| Compound | Space group | Method | Remark | Volume [Å³/atom] | measured |
|---|---|---|---|---|---|
| SrGeO3 | Pm-3m | LAK | - | 11 | SrGeO3 (C2/c): volume = 15.91 Å³/atom (293 K, diffraction) |
| β-AlK₃F₆ | I4/m, #87 | revPBE | - | 17 | - |
| WOCl4 | I4 | PBE+D3 | D3 may have made this false | 24 | volume = 23.94 Å³/atom (diffraction) |
| TbRbSe₂ | R3̄m, #166 | rev-vdW-DF2 | - | 30 | volume = 30.37 Å³/atom (153 K, diffraction) |